First-principles data

Crystal	Symmetry	System	Theory	Remark	Highest zone-center phonon frequency [cm-1]	experiment
Cs2Li4PSb	Pmm2	-	HISS+SOC	without LO-TO splitting	461	-
ilmenite-type MgGeO3	R-3	-	MACE-MPA-0+D3(BJ) (machine-learned potential)	without LO-TO splitting	680	highest zone-centre phonon = 722 cm⁻¹ (powder, Raman and infrared spectroscopy)
MnAlSn	Pnma	+1.6% biaxial strain in the (001) plane, other dimensions held	PBEsol	without LO-TO splitting	363	-
orthorhombic CaSe<sub>3</sub>	Aea2	-	MACE-MPA-0 (machine-learned potential)	without LO-TO splitting	238	-
monoclinic RbNaZnS<sub>2</sub>	C2/c	-	HSE06	without LO-TO splitting	320	-
orthorhombic TiMo<sub>5</sub>	Cmmm	-	HSE06	without LO-TO splitting	301	-
trigonal Co<sub>2</sub>AlGe<sub>2</sub>	P-3m1	-1% biaxial strain in the (0001) plane	PBEsol	without LO-TO splitting	373	-
cubic ordered MgS<sub>0.25</sub>Se<sub>0.75</sub>	Pm-3m	-0.8% uniaxial strain along [110]	PBEsol	without LO-TO splitting	248	-
cubic barium silicofluoride	Fm-3m	-	vdW-DF-cx	without LO-TO splitting	709	-
tetragonal Ti<sub>4</sub>Ni<sub>4</sub>In<sub>2</sub>BiSb	I-4	-	CHGNet 0.3.0 (machine-learned potential)	without LO-TO splitting	215	-
delafossite CuAlO2	R-3m	-	HISS	without LO-TO splitting	800	highest zone-centre phonon = 767.2 cm⁻¹ (rhombohedral delafossite, Raman spectroscopy)
monoclinic lutetium oxide fluoride	P2<sub>1</sub>/c	-	r2SCAN	without LO-TO splitting	638	-
rhombohedral In<sub>3</sub>Ga<sub>2</sub>As<sub>4</sub>Sb	R3m	+2% biaxial strain in the (0001) plane, other dimensions held	r2SCAN	without LO-TO splitting	242	-
InGaPSb	R3m	-	PET-OMat-S (machine-learned potential)	without LO-TO splitting	304	-
tetragonal TaHfWMo	P4mm	-	PET-OMat-S (machine-learned potential)	without LO-TO splitting	196	-
LiGaSe2	P3m1	-	PET-OMat-S (machine-learned potential)	without LO-TO splitting	409	-